Calculations on Sn₂Ag (Fm3̄m) (on the lattice of CuSn2) with HISS yield a calculated band gap of 0.00 eV.
With DFT (r2SCAN), we obtain for LuNi₂B₂C (lutetium nickel borocarbide) (I4/mmm) a resistivity from phonons at 300 K (in the basal plane) of 46.80 μΩ cm, a resistivity from phonons at 300 K (along c) of 48.18 μΩ cm, an electron-phonon coupling constant λ of 1.377 and an electrons' mean free path at 300 K of 2.717 nm. Experimentally, it has a resistivity of 46.8 μΩ cm (single crystal, in the basal plane, 295 K, in-plane resistivity), a resistivity of 47 μΩ cm (single crystal, 300 K) and an electron–phonon coupling constant of 1.14 (single crystal, by McMillan's formula, from Tc and the Debye temperature).
With OFR2, we obtain for Al₂PtHf₆ (P6̄2m) (at 2 GPa) a volume of 19.4 Å³/atom.
Calculations on pyrite-type SiN₂ with r2SCAN-L yield a volume of 7.3 Å³/atom.
With evGW@r2SCAN, we obtain for wolframite-type gallium tantalate (+2.4% biaxial strain in the (001) plane) a calculated smallest direct gap of 6.070 eV.
With DFT-PBEsol, we obtain for ZnSrC₂O₆ (R3̄) an elastic constant C13 of 65.51 GPa, an elastic constant C33 of 98.67 GPa, an elastic constant C44 of 30.94 GPa, a Poisson's ratio (Hill average) of 0.349, a longitudinal speed of sound in a polycrystal of 5.844 km/s and a transverse speed of sound in a polycrystal of 2.813 km/s.
With HSE12s, we obtain for CrAuSe₂ (R3m) a hole mass (harmonic mean over directions) of 0.310 m_e and a largest spin moment on one atom of 3.219 μB.
Calculations on Al₂Ni₃ZnTi₂ (P4̄m2) with WC yield a formation energy of -0.57 eV/atom.
Calculations on ordered Ga₀.₅Al₀.₅As₀.₅Sb₀.₅ (R3m) with DFT-PBEsol (remark: without LO-TO splitting) yield a highest zone-center phonon frequency of 354 cm-1.
With DFT (r2SCAN), we obtain for emplectite (BiCuS₂) (-0.8% uniaxial strain along [001]) a lowest optical phonon at the zone centre (negative if imaginary) of 26.52 cm⁻¹, a mean lattice thermal conductivity at 300 K of 2.817 W/(m K) and a mean lattice thermal conductivity at 300 K with a single isotope of each element of 2.820 W/(m K). In the lab, unstrained BiCuS2 (Pnma) shows a thermal conductivity of 0.5 W/(m K) (300 K).
With hybrid DFT (HSE06), we obtain for Zn₂Mg₂S₃O (Cm) (remark: doubtful: it includes the strain energy of another functional's geometry) an energy of mixing from MgZnS2 and MgZnO2 in the Cm structure of 76.75 meV/atom.
With hybrid DFT (HSE06), we obtain for Y₂NiSiO₆ (R3̄) a calculated band gap of 5.48 eV.
Calculations on Ca2Cu2AsSb (P-6m2) (+2.4% biaxial strain in the (10-10) plane) with MACE-MPA-0 (machine-learned potential) yield a volume of 22.8 Å³/atom.
With PBEsol+DMFT, we obtain for Au₂NiSi (I4/mmm) a calculated band gap of 0.00 eV.
Calculations on GaZn₃Ni₃ (R3̄m) with DFT (r2SCAN) yield a phonon-limited resistivity at 300 K of 15.5 μΩ cm.
With r2SCAN+D4, we obtain for AgCsH₂I₄ (I422) a formation energy of -0.53 eV/atom.